Computed values

In the lab, AgMgSb (I-4c2) shows a Young's modulus of 55 GPa (polycrystal, nanostructure, indentation). beta-AgMgSb was studied in r²SCAN, where its shear modulus of elasticity equals 18 GPa and its tensile modulus equals 48 GPa.